| Formula | Symmetry | Case | Functional | Bulk modulus B [GPa] | experiment |
|---|---|---|---|---|---|
| Nb3ZrN4 | P-6m2 | - | r²SCAN | 311 | - |
| ordered AlAs0.5P0.5 | P3m1 | - | PBEsol | 79 | - |
| rock-salt CaTe | Fm-3m | - | PBEsol | 41 | bulk modulus 41.8 GPa (rocksalt) |
| ordered In0.5Ga0.5BN2 | I-4 | - | PBEsol | 246 | - |
| luzonite-type In0.25Ga0.75P | P-43m | - | PBEsol | 79 | - |
| CoAgAl3 | P3m1 | - | r²SCAN | 126 | - |
| Ti3CdC | Pm-3m | - | LDA | 171 | - |
| zinc-blende ZnS | F-43m | - | PBEsol | 80 | bulk modulus 77.1 GPa (sphalerite, 298 K, adiabatic, from single-crystal constants) |
| calcite-type ScBO3 | R-3c | - | PET-OMAD-S (machine-learned potential) | 167 | bulk modulus 166 GPa (synchrotron powder XRD in a diamond anvil cell at room temperature) |
| IrF3 | R-3c | - | PBEsol | 64 | - |
| ordered Zr0.5Hf0.5NbN2 | P-6m2 | - | r²SCAN | 295 | - |
| YLuP2O8 | I-4m2 | - | PET-OMAD-S (machine-learned potential) | 137 | - |
| CaMg7Ge4 | P-43m | - | PET-OMAD-S (machine-learned potential) | 46 | - |
| ScAl2N3 | I-4m2 | - | PBEsol | 179 | - |
| AgPb | P4/mmm | - | PBEsol | 67 | - |
| ordered NaBr0.25Cl0.75 | Pm-3m | - | PET-OMAD-S (machine-learned potential) | 24 | - |
| Hf2TiCN2 | P3m1 | - | r²SCAN | 257 | - |
| CaF2-type CoSi2 | - | - | PBEsol | 195 | CoSi2 (Fm-3m): bulk modulus 158 GPa (298 K, 660 Å film on Si(100), from fitted C11 and C12, Brillouin scattering) |
| rock-salt TiC | Fm-3m | - | PET-OMAD-S (machine-learned potential) | 277 | bulk modulus 241 GPa (single crystal, 298 K) |
| HfPdPb | F-43m | - | LDA | 137 | - |
| rock-salt SnSe | - | - | PBEsol | 56 | SnSe (Pnma): bulk modulus 31 GPa (isothermal) |
| bcc Na | - | - | LDA | 9 | bulk modulus 6.42 GPa |
| chalcopyrite ZnSnP2 | I-42d | - | PBE | 66 | bulk modulus 69.4 GPa (chalcopyrite, 298 K) |
| hcp Cd | P63/mmc | - | r²SCAN+rVV10 | 56 | bulk modulus 46.7 GPa (298 K, isothermal) |
| Hf | P6/mmm | - | PBEsol | 115 | Hf (phase not stated): bulk modulus 109 GPa (298 K, isothermal) |
| Li2MgIn | Fm-3m | - | PBEsol | 33 | - |
| Ge | - | - | PBEsol | 68 | bulk modulus 75 GPa (diamond, 300 K) |
| HfRuPdSi2 | I-4m2 | - | PBEsol | 201 | - |
| half-Heusler TiNiSi | - | - | PBEsol | 171 | - |
| LuTiN2 | P4/mmm | - | PBEsol | 229 | - |
| zinc-blende Sn0.5Ge0.5 | - | - | PBEsol | 53 | - |
| Mg3Sb2 | P-3m1 | P = 3 GPa | PBEsol | 57 | Mg3Sb2 (P-3m1) at ambient pressure: bulk modulus 36.4 GPa (resonant ultrasound spectroscopy) |